Computed values

DFT-PBEsol run on Ba3In2As4 (space group C2/m) finished: calculated band gap = 0.00 eV
DFT-r2SCAN run on ScAlGe (space group P-62m) finished: phonon-limited resistivity at 300 K = 98.2 μΩ cm
optB88-vdW run on Ru2RhAl3 (space group Cmmm) finished: lowest optical phonon at the zone centre (negative if imaginary) = 122.9 cm⁻¹
vdW-DF3-opt2 run on PbO (space group P63/mmc) finished: calculated band gap = 0.00 eV; vs experimental value: PbO (α-PbO litharge, tetragonal, P4/nmm): band gap 1.92 eV
WC run on LaZrZnCd (space group I4/mmm) finished: density of states within about 0.2 eV of the Fermi level = 0.940 states/eV per atom
DFT-r2SCAN run on SrS2 (space group I4/mcm) finished: volume = 24.1 Å³ per atom
rev-vdW-DF2 run on CdI2-type HfSe2, under uniaxial strain of -0.8% in the [11-20] direction finished: volume = 24.7 Å³ per atom
DD-r2SCANH run on SiF4 (space group I-43m), under 6 GPa finished: calculated band gap = 15.06 eV
HSE12s run on Ca2Rh3As (space group R-3m), -1% biaxial strain in the (0001) plane finished: calculated band gap = 0.00 eV
DFT-PBEsol run on Ca4Sc4Ga2O13 (space group I-42m) finished: shear modulus (Hill average) = 21.42 GPa, Young's modulus (Hill average) = 59.06 GPa, highest zone-centre vibration of the computed cell = 698.7 cm⁻¹, energy of mixing from Ca4Sc6O13 and Ca4Ga6O13 in the I-43m structure = 3.660 meV/atom, Poisson's ratio (Hill average) = 0.378, longitudinal speed of sound in a polycrystal = 6.119 km/s
evGW@r2SCAN run on Ca3N2 (space group P-3m1), (10-10)-plane biaxial strain: +2.4% finished: calculated band gap = 2.80 eV; vs experimental value: unstrained Ca3N2 (α, anti-bixbyite, Ia-3): band gap 1.55 eV
DFT-HSE06 run on BaMgYWO6 (space group Cm) finished: bulk modulus = 144 GPa
DFT-r2SCAN run on AgAsO3 (space group R-3) finished: volume = 11.9 Å³ per atom; vs experimental value: AgAsO3 (Pca21): volume 13.57 Å³/atom (diffraction)
DFT-r2SCAN run on Ti2SO2 (space group C2) finished: density of states within about 0.4 eV of the Fermi level = 0.460 states/eV per atom, highest zone-centre vibration of the computed cell = 564.6 cm⁻¹
optB86b-vdW run on Cd2MnI2Cl4 (space group C2/m) finished: calculated band gap = 1.68 eV
LAK run on KTlInNbTe4 (space group I222) (remark: doubtful: it includes the strain energy of another functional's geometry) finished: formation energy = -0.58 eV per atom
SCAN+rVV10 run on YSeI (space group Pmmn) (remark: doubtful) finished: hole mass (harmonic mean over directions) = 0.857 m_e
DFT-PBEsol run on NiCN2 (space group P-6m2) finished: lattice constant a = 3.054 Å, lattice constant c = 9.186 Å, density = 4.418 g/cm³, mean distance to the nearest neighbour = 1.440 Å, shortest distance from C to its first shell of neighbours = 1.235 Å, longest distance from C to its first shell of neighbours = 1.240 Å
DFT-r2SCAN run on Zr4Mo4Al3Ga (space group Amm2), (001)-plane biaxial strain: +1.2% finished: volume = 18.4 Å³ per atom
DFT-HSE06 run on CsNaZnO2 (space group C2/c) finished: calculated smallest direct gap = 3.743 eV
HISS run on Sn2HfS2Se4 (space group P3m1) finished: calculated band gap = 1.45 eV
CHGNet 0.3.0+D3(BJ) (machine-learned potential) run on Ba5P4 (space group Cmce), -1.5% biaxial strain in the (001) plane finished: volume = 31.4 Å³ per atom; vs experimental value: unstrained Ba5P4 (Pnma): volume 32.10 Å³/atom (diffraction)
DFT-r2SCAN run on ScW2B6 (space group P6/mmm) finished: volume = 8.9 Å³ per atom
LMBJ run on Cs2CaS2 (space group Ibam) finished: hole mass (harmonic mean over directions) = 1.633 m_e
vdW-DF2 run on Zn2Si (space group Fm-3m) finished: formation energy = 0.18 eV per atom
HSE03 run on Sn5Ge4Si (space group I-4) finished: calculated band gap = 0.00 eV
DFT-HSE06 run on CaFeO2 (space group P4/mmm) (remark: doubtful) finished: calculated band gap = 0.72 eV
DFT (LDA) run on Ca4Zn3HgAs4 (space group P1) finished: calculated band gap = 0.35 eV
DFT-HSE06 run on La2NiZn (space group Fm-3m) finished: density of states within about 0.2 eV of the Fermi level = 0.602 states/eV per atom, mean Fermi velocity = 5.021 10⁵ m/s
SCAN+rVV10 run on Ruddlesden-Popper Sr2TiO4 (space group I4/mmm), (110)-plane biaxial strain: +1.5% finished: energy relative to the unstrained cell = 4.875 meV/atom, mean in-plane stress, positive in tension = 4.115 GPa
DFT-PBEsol run on Li2ScRhO4 (space group P2/m) finished: lowest optical phonon at the zone centre (negative if imaginary) = 118.8 cm⁻¹
DFT-r2SCAN run on Li2SrPbAs2 (space group P-3m1), on the lattice of Li2SrPbSb2 finished: calculated smallest direct gap = 0.703 eV